First-principles data

When La$_2$SbSe (P4/mmm, tetragonal) is calculated with PBEsol, the bulk resistivity at room temperature is 25 uOhm cm.
When ZrIr$_2$Pd (P4/mmm, tetragonal) is calculated with r2SCAN, the bulk resistivity at room temperature is 12 uOhm cm.
We ran r2SCAN on Zr2Rh6B (Fm-3m) and found that its bulk resistivity at room temperature is 15 uOhm cm.
We ran PBEsol on TaW$_5$ (Cmmm, orthorhombic) and found that its bulk resistivity at room temperature is 5 uOhm cm.
We ran PBEsol on IrO2 (P42/mnm) (-1.5% uniaxial strain along [001]) and found that its bulk resistivity at room temperature is 8 uOhm cm. In the lab, unstrained IrO2 (P42/mnm) shows a resistivity of 30 μΩ cm (295 K).
When TaZrC$_2$ (Pmmn, orthorhombic) (in the unit cell of TaNbC$_2$) is calculated with r2SCAN, the bulk resistivity at room temperature is 15 uOhm cm.
When Ga$_3$Sb$_2$ (P$\bar{3}$m1, trigonal) is calculated with r2SCAN, the bulk resistivity at room temperature is 32 uOhm cm.
We ran r2SCAN on CaNiSi$_2$ (R$\bar{3}$m, rhombohedral) and found that its bulk resistivity at room temperature is 14 uOhm cm.
We ran PBEsol on Mo$_3$TiC$_2$Ge$_2$ (P3m1, trigonal) and found that its bulk resistivity at room temperature is 32 uOhm cm.
We ran r2SCAN on HfTaSi (Ima2, orthorhombic) and found that its bulk resistivity at room temperature is 28 uOhm cm.
When PdAu$_2$Zn (I$\bar{4}$m2, tetragonal) is calculated with PBEsol, the bulk resistivity at room temperature is 5 uOhm cm.
We ran PBEsol on YTiPO (P4/nmm, tetragonal) (in the unit cell of YRuPO) and found that its bulk resistivity at room temperature is 38 uOhm cm.
We ran PBEsol on Mg3Ir2RhAl3 (P-62m) and found that its bulk resistivity at room temperature is 16 uOhm cm.
We ran r2SCAN on ZrNiSi (P4/nmm) and found that its bulk resistivity at room temperature is 27 uOhm cm.
When Sc$_3$RuPt$_2$ (P4/mmm, tetragonal) is calculated with r2SCAN, the bulk resistivity at room temperature is 8 uOhm cm.
We ran PBEsol on ScPd2Sb (I4/mmm) (remark: doubtful) and found that its bulk resistivity at room temperature is 76 uOhm cm.